DFT results

r2SCAN+D4 run on RbPb₂Br₅ [I4/mcm] finished: formation enthalpy = -1.33 eV/atom
DFT-r2SCAN run on Ba₃P₃O₁₀Cl [Pca2₁] finished: a-axis lattice constant = 14.265 Å, b = 5.607 Å, unit-cell parameter c = 14.203 Å; vs experiment: a = 14.277, b = 5.597, c = 14.159 Å (293 K, diffraction, on the paper's own axes)